Crystal, Space group, System, Method, Remark, Computed smallest direct gap [eV], experimental value
WO2Cl2, Cc, -, HSE12s, -, 3.253, band gap = 2.8 eV (UV-vis diffuse reflectance)
CaHSBr (11-20) surface, P63mc, film thickness 10.8 Å, DFT-r2SCAN, -, 4.573, -
Pb4AsI5, C2/m, -, DFT-r2SCAN, -, 1.098, -
LaCoC, P21/c, "(010) surface, 6.2 Å film", HSE12s+SOC, -, 0.425, -
Bi2O2Se (001) surface, C2/c, film thickness 5.7 Å, HISS, -, 3.489, -
In3Ga2As2Sb3 (11-20) surface, R3m, film thickness 8.8 Å, HISS, -, 1.602, -
ordered GeSe0.5Te0.5, Pmc21, "freestanding sheet, N = 2 layers", rev-vdW-DF2, "doubtful: the cells may differ in a second way, such as a distortion that only some of them made, so their differences needn't come from the stated change", 0.553, -
BeZn3Se4, R3m, "(11-20) surface, 3.9 Å film", DFT-r2SCAN, -, 3.265, -
Cu2ZnSiSSe3 (010) surface, Cm, film thickness 3.8 Å, DFT-PBEsol, -, 2.029, -
SrTeF6, C2/m, "(100) surface, 13.4 Å film", DFT-PBEsol, -, 4.427, -
LiBiF4, I41/a, "(001) surface, 8.4 Å film", DFT (LDA), -, 4.289, -
Cu2O3 (010) surface, Fdd2, film thickness 14.9 Å, LDA+U, doubtful: the gap is so narrow that the bands may be crossed or inverted, 0.229, -